HSE predicts that neutral Ge on the Zr site (site 1 of 2) in Zr2TiGeO8 [P1, triclinic] (36-atom simulation cell) has an average outward displacement of the defect's nearest neighbors of -0.138 Å and a max. displacement of host atoms of 0.229 Å.
LDA predicts that a (010) slab of Si [P21/m, monoclinic] (H-passivated thin film, t = 5.8 Å) has an electron affinity (EA) of 3.16 eV.
MACE-MPA-0+D3(BJ) (machine-learned potential) gives Cr at the Cd position in CdSiP2 [I-42d, tetragonal] (substitution level 1/10) a substitutional energy of 0.73 eV.
PBE0 predicts that Bi at the S position (4-fold site) in AgAlS2 [P3m1, trigonal] (12.5% Bi doping) (remark: doubtful) has a total magnetic moment per cell of 0.000 Bohr magnetons and a maximum spin magnetic moment on a single atom of 0.000 Bohr magnetons.
In the lab, Nd2Sn2O7 (Fd-3m) shows a band gap of 3.5 eV (pyrochlore) and an ordered moment of 1.71 μB (for Nd, on a powder). CAM-B3LYP gives pyrochlore Nd2Sn2O7 a computed widest DOS gap near the Fermi level E_F of 7.643 eV, a computed energy separation between the highest filled and lowest empty states of 7.643 eV and a maximum spin magnetic moment on a single atom of 2.881 Bohr magnetons.
BEEF-vdW gives Hf at the Zr position (14-fold site) in Zr9Mo4O3 [P63/mmc, hexagonal] (substitution level 1/18) an electronic density of states near the Fermi level (within about 0.4 eV) of 0.711 states/eV per atom.
HSEsol predicts that a (001)-oriented film of TiTa2W8 (film thickness ~14 Å, plane indexed on the ordered lattice) has an electronic density of states near the Fermi level (within about 0.2 eV) of 0.538 states/eV per atom.
When undoped GeO2 (rutile, P42/mnm) is measured, the band gap is 4.68 eV (10 K, optical absorption). r²SCAN50 predicts that vanadium at the Ge position in GeO2 [I4/m, tetragonal] (8.33% V doping) (remark: doubtful) has a computed widest DOS gap near the Fermi level E_F of 7.364 eV.
HSE gives the (110) surface of YZr2Zn [P4mm] (4.6 Å film) (remark: doubtful: it includes the strain energy of another functional's geometry) a surface energy σ of 1.25 J m-2.
vdW-DF2 gives CaNiO3 [I4/mcm, tetragonal] (remark: doubtful: it includes the strain energy of another functional's geometry) an E_form of -1.89 eV per atom.
r²SCAN predicts that Fe substituting for Ti (15-fold site) in Ti5Si3 [P63/mcm] (1 in 20) (remark: doubtful) has a substitutional energy of 1.69 eV.
r²SCAN gives Ag2SiS3 [Cmc21] an electron effective mass of 0.24 m0.
GAM gives BaPb3Mg2F12 [Amm2, orthorhombic] (remark: doubtful: it includes the strain energy of another functional's geometry) a mixing energy relative to Ba2MgF6 and Pb2MgF6 in the I4/mmm structure of -11.09 meV per atom.
r²SCAN+D3(BJ) gives Pb at the Bi position in Bi2Sb2SeTe5 [C2/m, monoclinic] (substitution level 1/6) a computed widest DOS gap near the Fermi level E_F of 0.314 eV and a computed energy separation between the highest filled and lowest empty states of 0.000 eV.
GGA-PBEsol predicts that Rh substituting for Si in ilmenite-type ZnSiO3 [R-3] (1 in 8) has a substitutional energy of 6.78 eV.
PET-OMat-S (machine-learned potential) predicts that Sr4Ag2Cu2BiAs3 [Imm2] has a bulk elastic modulus of 47 GPa.
HSE gives the neutral Ge vacancy (site 2 of 2) in ScGeSbTe4 [P1, triclinic] (28-atom simulation cell) a computed energy separation between the highest filled and lowest empty states of 0.000 eV.
GGA-PBEsol predicts that Y2Ge2Bi [P4/mbm, tetragonal] has an electronic density of states near the Fermi level (within about 0.4 eV) of 0.567 states/eV per atom.
HSE gives neutral P on the S site (site 5 of 6) in NaYP2S6 [P-1, triclinic] (40 atoms per supercell, pure elements as reference) (remark: doubtful: it includes the strain energy of another functional's geometry) a formation enthalpy of 2.23 eV.
r²SCAN+SOC gives TaRh6Pt5 [Cmmm, orthorhombic] (remark: doubtful: it includes the strain energy of another functional's geometry) an E_form of -0.28 eV per atom.
r²SCAN gives the neutral Cd vacancy in Yb2CdS4 [I41/amd, tetragonal] (28 atoms per supercell, pure elements as reference) (remark: doubtful) a formation enthalpy of 4.11 eV.
HSE12s gives a (10-10)-oriented film of CrIr5 (film thickness ca. 12 Å, Miller–Bravais indices {11-20} in the underlying hexagonal lattice) an electronic density of states near the Fermi level (within about 0.2 eV) of 0.827 states/eV per atom.
PET-OMat-S (machine-learned potential) gives a (10-11) slab of Y2Pd6B [R-3m, rhombohedral] (9.7 Å slab) (remark: doubtful) a surface energy σ of 1.04 J m-2.
r²SCAN predicts that Ti at the Mn position (site 2 of 2) in CrMn3S6 [R-3, rhombohedral] (substitution level 1/9) has an a of 6.076 Å, a c-axis lattice parameter of 16.70 Å, a ⟨d⟩ from the doped site to its 6 NNs of 2.435 Å and a change in average atomic volume of 0.990 %.
rVV10 gives Zn at the Ga position (site 1 of 3) in InGa3Te4 [P63mc, hexagonal] (substitution level 1/18) an electronic density of states near the Fermi level (within about 0.4 eV) of 0.103 states/eV per atom.
r²SCAN+SOC predicts that ScHf2Zr4 [R-3m, rhombohedral] has a computed energy band gap of 0.00 eV.
r²SCAN predicts that a (10-10) slab of LiF2H [R-3m, rhombohedral] (5.2 Å slab) has an electron affinity (EA) of 1.66 eV.
GGA-PBEsol predicts that K4BiSb3S4Se4 [Cm] has an electron effective mass of 0.20 m0.
GGA-PBEsol gives a (110) slab of Sc5Co4Sn [P4/mmm, tetragonal] (4.3 Å slab) a mean nearest-neighbor separation of 2.449 Å, a separation of the film's two opposite outermost atomic planes of 2.560 Å and a shortest interatomic distance d_min of 2.353 Å.
HSE gives the neutral Nb vacancy in NbCuIn2 [P4/mmm, tetragonal] (32-atom simulation cell) an electronic density of states near the Fermi level (within about 0.4 eV) of 0.245 states/eV per atom.
vdW-DF2 gives Ga substituting for Zn in Rh2NiZn4 [I4/mmm] (1 in 16) an electronic density of states near the Fermi level (within about 0.4 eV) of 0.257 states/eV per atom.
GGA-PBEsol predicts that the (10-10) surface of NbV5 [P-3m1] (3.7 Å film) has an electronic density of states near the Fermi level (within about 0.2 eV) of 1.708 states/eV per atom.